DFT results

| crystal | symmetry | system | method | volume [A^3/atom] | experiment |
|---|---|---|---|---|---|
| Sn2TiNbO6 | #123 | - | SevenNet-0 (machine-learned potential) | 13.1 | - |
| YSc4N5 | #71 | -2% isotropic strain within the (100) plane | PBE | 11.8 | - |
| ordered Ba0.5Sr0.5Hf0.5Ti0.5O3 | #216 | - | CHGNet 0.3.0 (machine-learned potential) | 13.6 | - |
| Cu2ZnSnSSe3 | #8 | +1% isotropic strain within the (001) plane | PBEsol+D3(BJ) | 21.3 | - |
| Mn3Co3Sn2 | Amm2 | - | CHGNet 0.3.0 (machine-learned potential) | 13.9 | - |
| TaWC2 | P4/mmm | +1.2% biaxial strain in the (100) plane | CHGNet 0.3.0 (machine-learned potential) | 11.0 | - |
| Ge2Sb2Te5 (GST) | #8 | +1.2% isotropic strain within the (100) plane | PET-OMAD-S (machine-learned potential) | 30.4 | - |
| hexagonal gallium nitride | - | +3% isotropic strain within the (11-20) plane | MACE-MPA-0+D3(BJ) (machine-learned potential) | 11.9 | unstrained GaN (P63mc): volume 11.52 Å³/atom (diffraction) |
| SrBi2Ni2O7 | #5 | - | PBE+U | 17.0 | - |
| ordered Al0.5In0.5N | #166 | - | RPBE | 10.9 | - |
| ordered Hf0.75Ti0.25O2 | #71 | +1.5% isotropic strain within the (001) plane | PET-OMAD-S (machine-learned potential) | 12.1 | - |
| cubic perovskite lanthanum aluminate | - | - | PW91 | 11.1 | volume 11.08 Å³/atom (diffraction) |
| B4N3As | #156 | - | PBEsol | 7.5 | - |
| Zn3SSe2 | I-4m2 | - | r2SCAN | 21.6 | - |
| ordered W0.5Mo0.5Al5 | #149 | P = 16 GPa | PET-OMat-S (machine-learned potential) | 13.9 | - |
| La2Cu2Ag | P4/mbm | - | PBE+D3 | 23.2 | - |
| MnPtSb | #216 | - | vdW-DF-cx | 19.8 | volume 19.96 Å³/atom (diffraction) |
| SnSi3 | P3m1 | - | PET-MAD-S 1.6 (machine-learned potential) | 23.6 | - |
| Na3Ag3FeO4 | P63mc | - | PBE+U | 17.9 | - |
| WAl3 | #139 | - | SevenNet-0 (machine-learned potential) | 15.0 | - |
| LiSbSe2 | #8 | - | PET-MAD-S 1.6 (machine-learned potential) | 24.4 | - |
| NbSi5C6 | #156 | - | SevenNet-0 (machine-learned potential) | 11.1 | - |
| alpha-Sn | Fd-3m | +1.5% biaxial strain in the (001) plane | GFN1-xTB (tight binding) | 34.8 | unstrained Sn (Fd-3m): volume 34.19 Å³/atom (diffraction) |
| Ir6AgNi | P-6m2 | - | MACE-MPA-0 (machine-learned potential) | 14.4 | - |